Q: What does PBE+SOC give for TaW₆Mo (P2/m, monoclinic) (+2% biaxial (001) strain at constant perpendicular cell length)?
A: The density of states within about 0.2 eV of the Fermi energy is 0.438 states/eV per atom.

Task: estimate the GFN1-xTB (tight binding) result for WMoSe4 (P-3m1).
Answer: VRH shear modulus G 30.20 GPa, VRH Young's modulus 75.29 GPa, C11 154.2 GPa, C12 25.58 GPa and C13 10.27 GPa

In the lab, HfSiO4 (hafnon, zircon type, I41/amd) shows a density of 7 g/cm³.
Q: What does DFT (PBE) give for hafnium silicate (F-43m, cubic)?
A: The a-axis lattice constant is 8.244 Å, the ρ is 3.207 g/cm^3, the average nearest-neighbour interatomic distance is 1.684 Å, the min. O–1NN distance is 1.633 Å and the distance from oxygen to the furthest atom in its first coordination sphere is 1.633 Å.

Task: estimate the DFT (PBEsol) result for TiW2NbCo8 (R3m).
Answer: density of states within about 0.4 eV of the Fermi energy 1.477 states/eV per atom, spin polarization near the Fermi level -11.77 % and largest local magnetic moment (spin contribution) 0.457 μB

Task: estimate the MACE-MPA-0 (machine-learned potential) result for ordered Mg₀.₈Zn₀.₂S (I4/m, tetragonal).
Answer: heat of formation -1.24 eV per atom

Task: estimate the DFT (PBEsol) result for ordered Mg₀.₂₅Zn₀.₇₅S (P3m1, trigonal) ((0001)-plane biaxial strain: +3%).
Answer: a-axis lattice constant 3.947 Å, cell length c 12.34 Å, ρ 3.478 g/cm^3, average nearest-neighbour interatomic distance 2.350 Å, min. S–1NN distance 2.328 Å and distance from sulfur to the furthest atom in its first coordination sphere 2.461 Å

Q: What does DFT (PBE) give for cubic perovskite cesium calcium fluoride?
A: The theoretical Eg (direct) is 7.327 eV.

Task: estimate the r2SCAN meta-GGA result for ZrNbTa2Si2 (Amm2) (at 6 GPa).
Answer: a-axis lattice constant 4.551 Å, b-axis length 3.572 Å, cell length c 12.25 Å, ρ 10.05 g/cm^3, average nearest-neighbour interatomic distance 2.581 Å and average nearest-neighbor distance at the 12-coordinate Nb site 2.919 Å

In the lab, Si0.5Ge0.5 (diamond-type random alloy, Fd-3m) shows a highest zone-centre phonon of 490 cm⁻¹ (film, 300 K, Raman scattering).
Task: estimate the MACE-MPA-0 (machine-learned potential) result for ordered Si₀.₅Ge₀.₅ (Cm, monoclinic) ((010)-plane biaxial strain: +0.8%) (remark: without LO-TO splitting).
Answer: ω_max(Γ) 394 1/cm

Task: estimate the DFT (PBE) result for ZrPt₂NiGe₄ (Pm, monoclinic) (-1% [010] uniaxial strain).
Answer: average volume per atom 17.2 Å^3/atom

Q: What does DFT (PBE) give for ScGa3O6 (P-3m1)?
A: The ρ is 5.268 g/cm^3, the average nearest-neighbour interatomic distance is 1.983 Å, the a-axis lattice constant is 3.256 Å, the cell length c is 12.02 Å and the first-shell ⟨d⟩ at the Ga site is 1.999 Å.

Q: What does DFT (PBE) give for InGa₃Al₂Sb₆ (Cm, monoclinic)?
A: The effective mass of electrons is 0.04 m0.

Task: estimate the DFT (PBE) result for cubic Laves phase YCo₂ (Fd-3m, cubic).
Answer: density of states within about 0.2 eV of the Fermi energy 1.145 states/eV per atom, spin polarization near the Fermi level -66.90 % and largest local magnetic moment (spin contribution) 1.165 μB

Task: estimate the DFT (PBEsol) result for MgAlLuO₄ (I4mm, tetragonal).
Answer: lowest zone-center optical phonon frequency (negative if imaginary) -310.8 1/cm and average high-frequency dielectric constant 4.732

Q: What does DFT (PBEsol) give for Ta₃Ge₄Si₂ (C222, orthorhombic) (+1% [001] uniaxial strain)?
A: The average volume per atom is 15.4 Å^3/atom.

Task: estimate the DFT (PBEsol) result for Mg₅ZnS₆ (Cmmm, orthorhombic).
Answer: average volume per atom 17.1 Å^3/atom

Q: What does r2SCAN meta-GGA give for Hf3ZrMoWN6 (R3) (+1.2% biaxial strain in the (0001) plane)?
A: The perpendicular strain ε⊥ along the (0001) normal is -0.738 %.

Task: estimate the GFN1-xTB (tight binding) result for In₂Ga₃AlN₆ (Cm, monoclinic) ((001)-plane biaxial strain: -3%).
Answer: average volume per atom 13.7 Å^3/atom

Task: estimate the DFT (PBE) result for hcp zinc (P6₃/mmc, hexagonal).
Answer: Fermi velocity averaged over the Fermi surface 14.06 10⁵ m/s

In experiments on Al0.5Ga1.5O3 (alloy, monoclinic beta, C2/m), the band gap is 5.15 eV (film, XPS energy loss onset).
Q: What does HSE06@PBE give for ordered Al₀.₅Ga₁.₅O₃ (R3, rhombohedral) ((10-10)-plane biaxial strain: -0.8%)?
A: The theoretical band-gap energy is 5.16 eV.

In the lab, SiC (α (6H), P63mc) shows a density of 3.2 g/cm³.
Task: estimate the rev-vdW-DF2 result for rock-salt silicon carbide (Fm-3m, cubic).
Answer: ρ 3.990 g/cm^3, average nearest-neighbour interatomic distance 2.028 Å, a-axis lattice constant 4.057 Å and minimum nearest-neighbour distance for Si 2.028 Å

Q: What does r2SCAN meta-GGA give for SnSi₂ (I-4m2, tetragonal)?
A: The theoretical Eg (direct) is 0.472 eV.

Task: estimate the AM05 result for CsCl-type LiAu (Pm-3m) (+2% biaxial strain in the (111) plane).
Answer: density of states within about 0.2 eV of the Fermi energy 0.236 states/eV per atom, Fermi velocity averaged over the Fermi surface 11.34 10⁵ m/s, E(ε) − E(0) 6.030 meV atom⁻¹ and mean biaxial stress (tension positive) 3.063 GPa

When PbS0.5Se0.5 (alloy, Fm-3m) is measured, the band gap is 0.33 eV (300 K).
Task: estimate the DFT-LDA result for ordered PbS₀.₅Se₀.₅ (P-4m2, tetragonal).
Answer: theoretical Eg (direct) 0.753 eV